With r²SCAN, we obtain for Fe5Co2Pt2Ni (space group P4mm) (+2.4% biaxial strain in the (100) plane) a magnetic moment per atom of 2.00 Bohr magnetons per atom.

Calculations on Mn3Si (space group Pm-3n, no. 223) with r²SCAN (remark: doubtful: the run may have ended in a false, metastable or unconverged electronic or spin state) yield a magnetic moment per atom of 1.25 Bohr magnetons per atom.

With MGGAC, we obtain for FePt4Ni2Pd (space group Pm, no. 6) a magnetic moment per atom of 0.86 Bohr magnetons per atom.

With PBEsol+SOC, we obtain for CmS2 (space group P2_1/m, no. 11) a magnetic moment per atom of 0.00 Bohr magnetons per atom.

Calculations on MnFe2Al4 (space group R-3m, no. 166) (P = 20 GPa) with LDA (remark: doubtful) yield a magnetic moment per atom of 0.00 Bohr magnetons per atom.

With r²SCAN, we obtain for CuV2O6 (space group P-1) (-2.4% biaxial strain in the (001) plane) a magnetic moment per atom of 0.11 Bohr magnetons per atom.

With r2SCAN+SOC, we obtain for FeCo2Pb (space group Fm-3m, no. 225) a magnetic moment per atom of 1.50 Bohr magnetons per atom.

Calculations on BaMnOsO6 (space group P312, no. 149) ((0001)-plane biaxial strain: -3%) with PBEsol yield a magnetic moment per atom of 0.33 Bohr magnetons per atom.

With PBEsol, we obtain for KMoOsO6 (space group P-31c, no. 163) (remark: doubtful) a magnetic moment per atom of 0.15 Bohr magnetons per atom.

With PBEsol, we obtain for UGa (space group Cmmm, no. 65) (unrelaxed symmetry: Cmcm) (remark: doubtful) a magnetic moment per atom of 0.32 Bohr magnetons per atom.

With HSE06, we obtain for HfVSi4C6 (space group Cm, no. 8) a magnetic moment per atom of 0.08 Bohr magnetons per atom.

Calculations on Co2RuPd (space group P2_1/m, no. 11) with HSE06 yield a magnetic moment per atom of 1.45 Bohr magnetons per atom.

Calculations on FeCoNi2 (space group Imm2, no. 44) (at the lattice parameters of RuCoNi2) with MVS yield a magnetic moment per atom of 1.57 Bohr magnetons per atom.

Calculations on Mn6C2O (space group P-42_1m, no. 113) with HSE06 yield a magnetic moment per atom of 2.33 Bohr magnetons per atom.

Calculations on L10 FeNi (space group P4/mmm, no. 123) (-1.2% uniaxial strain parallel to [001]) with r²SCAN yield a magnetic moment per atom of 1.72 Bohr magnetons per atom. Experimentally, unstrained Fe0.5Ni0.5 (alloy, Fm-3m) has a saturation moment per atom of 1.65 μB (magnetisation).

Calculations on Cu5Co6Ga (space group Cmmm, no. 65) with vdW-DF-cx yield a magnetic moment per atom of 0.76 Bohr magnetons per atom.

With r²SCAN, we obtain for BaLa2FeS5 (space group I4/mcm) (spins ferromagnetic) a magnetic moment per atom of 0.44 Bohr magnetons per atom.

Calculations on TaNi4 (space group R-3m, no. 166) with r2SCAN+rVV10 yield a magnetic moment per atom of 0.48 Bohr magnetons per atom.

Calculations on Mg2IrO4 (space group P2/m, no. 10) with SCAN+rVV10 yield a magnetic moment per atom of 0.14 Bohr magnetons per atom.

Calculations on ZrMnRhGe (space group F-43m) (on the lattice of TiMnRhGe) with r²SCAN yield a magnetic moment per atom of 0.00 Bohr magnetons per atom.

Calculations on TaMnSe5 (space group P21/m) (+1.5% uniaxial strain along [010], other dimensions held) with EV93 (remark: not the ground state) yield a magnetic moment per atom of 0.54 Bohr magnetons per atom.

With HSEsol, we obtain for MnCoB2 (space group Pmc2_1, no. 26) a magnetic moment per atom of 0.95 Bohr magnetons per atom. When Co0.5Mn0.5B (alloy, Pnma) is measured, the saturation moment per atom is 0.4245 μB (VSM).

With PBEsol, we obtain for YCuF6 (space group R-3m, no. 166) (remark: doubtful) a magnetic moment per atom of 0.25 Bohr magnetons per atom.

With LDA (VWN), we obtain for FeCoAl (space group P63/mmc) a magnetic moment per atom of 0.97 Bohr magnetons per atom.

Calculations on thortveitite-type Co2P2O7 (moments aligned ↑↑↓) with LDA yield a magnetic moment per atom of 0.18 Bohr magnetons per atom.

With PBEsol, we obtain for D019 Co3Pt (moments aligned in the same direction) a magnetic moment per atom of 1.39 Bohr magnetons per atom.

Calculations on MnFe2SiGe (space group Pmma) with HSE06 yield a magnetic moment per atom of 1.70 Bohr magnetons per atom.

Calculations on CsKMnCl4Br2 (space group I-4m2, no. 119) with TASK yield a magnetic moment per atom of 0.33 Bohr magnetons per atom.

With r²SCAN, we obtain for Heusler NbCo2Al (space group Fm-3m, no. 225) (P = 4 GPa) a magnetic moment per atom of 0.50 Bohr magnetons per atom. Experimentally, NbCo2Al (Fm-3m) at ambient pressure has a saturation moment per atom of 0.338 μB (at 4.2 or 5 K).

Calculations on GdMn2Si2 (space group I4/mmm) (+1.6% biaxial strain in the (001) plane, other dimensions held) with PBEsol yield a magnetic moment per atom of 2.09 Bohr magnetons per atom. In experiments on unstrained GdMn2Si2 (tetragonal ThCr2Si2-type, I4/mmm), the saturation moment per atom is 0.9 μB (5 K, vibrating sample magnetometry).

With TM, we obtain for CoPt7 (space group Fm-3m, no. 225) a magnetic moment per atom of 0.45 Bohr magnetons per atom.

Calculations on Ta2WFe (space group P4/mmm, no. 123) (spins antiparallel between neighbouring (001) planes) with BLYP+SOC yield a magnetic moment per atom of 0.00 Bohr magnetons per atom.